Formula, Symmetry, Case, Method, Remark, Result, observed
zirconium tantalum vanadium silicide (ZrTaVSi6), #3, -, SCAN, -, density of states within about 0.2 eV of the Fermi level 0.254 states/eV per atom, -
intermetallic NbCo2, #181, at 4.5 gigapascals, DFT-PBE, -, lattice constant a 4.532 Å; lattice constant c 6.420 Å; density 9.195 g/cm³; mean distance to the nearest neighbour 2.507 Å; mean distance from the Co site to its 10 nearest neighbours 2.573 Å, -
cubic PbTiO3, Pm-3m, -, optB88-vdW, -, Poisson's ratio (Hill average) 0.273; longitudinal speed of sound in a polycrystal 6.093 km/s; transverse speed of sound in a polycrystal 3.405 km/s; elastic Debye temperature 485.2 K, "PbTiO3 (phase not stated): Poisson's ratio 0.2 (approximate, ceramic with PbTiO3 main phase); PbTiO3 (P4mm): Debye temperature 337 K (polycrystal, calorimetric, specific heat)"
Ca2TiSiO6, #123, -, SevenNet-l3i5 (machine-learned potential), -, volume 10.5 Å³ per atom, Ca2TiSiO6 (Fm-3m): volume 10.17 Å³/atom (diffraction)
potassium magnesium lanthanum hydride (KMgLaH6), #156, -, DFT-r2SCAN, -, hole mass (harmonic mean over directions) 1.111 m_e, -
CdZnO2, P3m1, "-2.25% biaxial strain in the (0001) plane, other dimensions held", PET-OMAD-S+D3(BJ) (machine-learned potential), -, "energy relative to the unstrained cell 10.92 meV/atom; mean in-plane stress, positive in tension -6.011 GPa", -
ZrSi2N4, R3m, on the lattice of GeSi2N4, DFT-PBEsol, -, lowest optical phonon at the zone centre (negative if imaginary) 121.7 cm⁻¹; mean electronic relative permittivity 7.472, -
potassium silver selenide (K5AgSe3), #189, -, DFT-r2SCAN, -, formation energy -1.01 eV per atom, -
hexagonal diamond silicon, #194, under biaxial strain of +4.5% in the (0001) plane, SCC-DFTB (tight binding), -, "hole mass (harmonic mean over directions) 0.130 m_e; energy relative to the unstrained cell 53.93 meV/atom; mean in-plane stress, positive in tension 8.830 GPa", unstrained Si (Fd-3m): hole mass 0.49 m_e (300 K)
scandium indium aluminum nitride (Sc2In2Al3N7), #8, under biaxial strain of -2.25% in the (001) plane, PW91, -, computed band gap 2.34 eV, -
MgSnCSe, R3m, "-2.4% uniaxial strain along [11-20], other dimensions held", DFT-PBEsol, -, mean distance to the nearest neighbour 2.236 Å; shortest distance from Sn to its first shell of neighbours 2.013 Å; longest distance from Sn to its first shell of neighbours 2.013 Å, -
barium titanate (BaTiO3), #38, under biaxial strain of -2.4% in the (001) plane, DFT-PBEsol, -, "hole mass (harmonic mean over directions) 1.221 m_e; energy relative to the unstrained cell 17.77 meV/atom; mean in-plane stress, positive in tension -9.366 GPa", -
Zn2SSe, #216, -, DFT-HSE06, doubtful: it includes the strain energy of another functional's geometry, energy relative to the R3m order -0.054 meV/atom, -
ZrSnS2Se2, -, "2D form, both in-plane lattice constants changed by +1%", PET-MAD-S 1.6 (machine-learned potential), -, "energy relative to the unstrained cell 2.088 meV/atom; mean in-plane stress, positive in tension 0.802 N/m", -
hafnium vanadium oxide (HfVO4), #4, -, CHGNet 0.3.0 (machine-learned potential), doubtful: it relaxed to a cell whose proportions differ from the given one's by over 8%, volume 11.4 Å³ per atom, -
lutetium tantalate (LuTaO4), #115, -, rSCAN, -, hole mass (harmonic mean over directions) 1.451 m_e, -
Cd4SSe3, #8, +3% strain applied along the [010] axis, Stillinger-Weber (force field), -, volume 27.4 Å³ per atom, -
K2BrI, #123, -, RPBE, -, formation energy -1.57 eV per atom, -
barium telluride (BaTe), #225, constrained to the EuTe lattice, DFT-PBE, -, bulk modulus 76 GPa, "unstrained BaTe (NaCl type, Fm-3m): bulk modulus 30.5 GPa (mean cation polyhedral modulus, equals crystal's by symmetry)"
TiGeN2O, #9, +2.25% [001]/[100] shear strain, DFT-r2SCAN, -, mean distance to the nearest neighbour 1.802 Å; shortest distance from O to its first shell of neighbours 1.766 Å; longest distance from O to its first shell of neighbours 1.809 Å, -
intermetallic ZrCuPb2, #129, -, EAM (force field), doubtful: it relaxed to a cell whose proportions differ from the given one's by over 8%, volume 24.8 Å³ per atom, -
intermetallic CoNiSn2, #123, -, DFT-PBE, -, formation energy 0.09 eV per atom, -
half-Heusler CoMnSb, F-43m, -, DFT-PBEsol, -, "density of states within about 0.2 eV of the Fermi level 0.531 states/eV per atom; mean Fermi velocity 3.606 10⁵ m/s; spin polarisation near the Fermi level 96.49 %; largest spin moment on one atom 3.056 μB; Drude plasma energy (mean over directions) 3.581 eV; resistivity times mean free path, ρλ (mean over directions) 14.82 10⁻¹⁶ Ω m²", -
intermetallic RuAl2, #139, under biaxial strain of -1% in the (001) plane, MACE-MPA-0 (machine-learned potential), without LO-TO splitting, highest zone-center phonon frequency 425 cm⁻¹, -